DFT results

platinum ditelluride (space group Pnma) / MACE-MPA-0 (machine-learned potential) (remark: doubtful: it includes the strain energy of another functional's geometry) / energy of formation -0.4 eV per atom [experiment: PtTe2 (P-3m1): formation enthalpy = -81 kJ/mol (powder, 298.15 K, calorimetry)]
RhV7 (space group I4/mmm), -3% biaxial strain in the (001) plane / LAK (remark: doubtful: the average over energy may be far from the value at the Fermi level itself, and can even change the other way) / density of states within about 0.2 eV of the Fermi level 0.814 states/eV per atom
AuBe5-type Ni5U, +3% biaxial strain in the (001) plane / PBEsol (remark: without LO-TO splitting) / top optical phonon 395 cm⁻¹
Ga2In5N8Sc (space group P3m1) / r2SCAN / volume 14 Å³ per atom
As2CeK3S8 (space group P21/c), on the lattice of K3CeP2S8 / r2SCAN / largest spin moment on one atom 0.980 μB
lanthanum iron oxide (space group Imma) / PBEsol / bulk modulus 173 GPa [experiment: LaFeO3 (Pnma): bulk modulus = 175 GPa (powder, 110 K, high-pressure neutron diffraction to 6.4 GPa)]
Te8Ti3V (space group R-3m) / HSE06 / net moment 0.1 μB per atom
lead(II) zirconate (space group R-3c), +1.5% shear strain between [1-100] and [0001] / r2SCAN / mean electron mass 0.38 electron masses